First-principles data

According to PET-MAD-S 1.6+D3(BJ) (machine-learned potential), rock-salt BaO (space group Fm-3m) (at 4 GPa) (remark: without LO-TO splitting) has a highest zone-center phonon of 145 cm⁻¹. Measurements on BaO (Fm-3m) at ambient pressure find a highest zone-centre phonon of 146 cm⁻¹ (infrared TO mode).

At the GGA-PBEsol level, orthorhombic Pt₃HgO₆ (space group Cmmm) (remark: without LO-TO splitting) shows a highest zone-center phonon of 677 cm⁻¹.

At the LDA level, trigonal LaYS₃ (space group P3m1) (remark: without LO-TO splitting) shows a highest zone-center phonon of 299 cm⁻¹.

At the GGA-PBE level, B2 TiRu (space group Pm-3m) (-1.6% biaxial strain in the (001) plane) (remark: without LO-TO splitting) shows a highest zone-center phonon of 232 cm⁻¹.

According to GGA-PBEsol, hexagonal TiO₂ (space group P6₂22) (+4.5% shear strain between [1-100] and [11-20]) (remark: without LO-TO splitting) has a highest zone-center phonon of 981 cm⁻¹. In experiments on unstrained TiO2 (rutile, P42/mnm), the highest zone-centre phonon is 826 cm⁻¹ (Raman).

At the PET-OMAD-S (machine-learned potential) level, Li2PtCd (space group F-43m) (remark: without LO-TO splitting) shows a highest zone-center phonon of 360 cm⁻¹.

At the rigid-ion Morse (force field) level, tausonite (SrTiO₃) (+1% uniaxial strain along [001]) (remark: without LO-TO splitting) shows a highest zone-center phonon of 690 cm⁻¹. Experimentally, unstrained SrTiO3 (cubic perovskite, Pm-3m) has a highest zone-centre phonon of 546 cm⁻¹ (earlier experimental reports).

According to SevenNet-l3i5 (machine-learned potential), RuNi (space group P4/mmm) (on the lattice of RuIr) (remark: without LO-TO splitting) has a highest zone-center phonon of 101 cm⁻¹.

According to PBE+D3(BJ), MoSeTe (space group P-6m2) (+2.25% uniaxial strain along [1-100]) (remark: without LO-TO splitting) has a highest zone-center phonon of 334 cm⁻¹.

At the LDA level, hexagonal diamond Si (space group P63/mmc) (remark: without LO-TO splitting) shows a highest zone-center phonon of 508 cm⁻¹. Experimentally, Si (P63/mmc) has a highest zone-centre phonon of 516 cm⁻¹ (4-layer polytype, powder, Raman at room temperature).

According to r²SCAN, orthorhombic WO₃ (space group Cmcm) (-3% uniaxial strain along [100], other dimensions held) (remark: without LO-TO splitting) has a highest zone-center phonon of 1030 cm⁻¹.

At the GGA-PBEsol level, Si2C3 (space group I-4m2) (-1.2% uniaxial strain along [001]) (remark: without LO-TO splitting) shows a highest zone-center phonon of 1016 cm⁻¹.

At the GGA-PBEsol level, rhombohedral MgCN₂ (space group R3̄m) (remark: without LO-TO splitting) shows a highest zone-center phonon of 2145 cm⁻¹.

At the r²SCAN level, B2 RuGa (space group Pm-3m) (remark: without LO-TO splitting) shows a highest zone-center phonon of 219 cm⁻¹.

At the Stillinger-Weber (force field) level, monoclinic Cd₄S₂SeTe (space group Pm) (remark: without LO-TO splitting) shows a highest zone-center phonon of 355 cm⁻¹.

At the EAM (force field) level, Au3Cu (space group Pm-3m) (+1% biaxial strain in the (001) plane) (remark: without LO-TO splitting) shows a highest zone-center phonon of 155 cm⁻¹.